First-principles data

Within AM05, L10 MnPt (remark: in its own antiferromagnetic order) is found to have a net magnetization of 0.0 μB/atom.
B19 TiPd was studied in PBE0, where its net magnetization equals 0.7 μB/atom.
In the lab, CrSb2 (I4/mcm) shows a saturation moment per atom of 0.4 μB (saturation moment). marcasite CrSb2 was studied in optB86b-vdW (remark: in its own antiferromagnetic order), where its net magnetization equals 0.0 μB/atom.
Within r²SCAN+D4, Cr2GeC MAX phase is found to have a net magnetization of 0.1 μB/atom.
When VPt3 (I4/mmm) is measured, the saturation moment per atom is 0.025 μB (4.2 K, high-field magnetization to 150 kOe). D022 VPt3 (I4/mmm) was studied in DFT (LDA), where its net magnetization equals 0.0 μB/atom.
Ti2Ga (P6_3/mmc) was studied in DFT-PBE, where its net magnetization equals 0.0 μB/atom.
MnGa4 (Im-3m) was studied in DFT-HSE06 (remark: in its own antiferromagnetic order), where its net magnetization equals 0.0 μB/atom.
Na2Ti2As2O (I4/mmm) was studied in HSE06+D3 (remark: in its own antiferromagnetic order), where its net magnetization equals 0.0 μB/atom.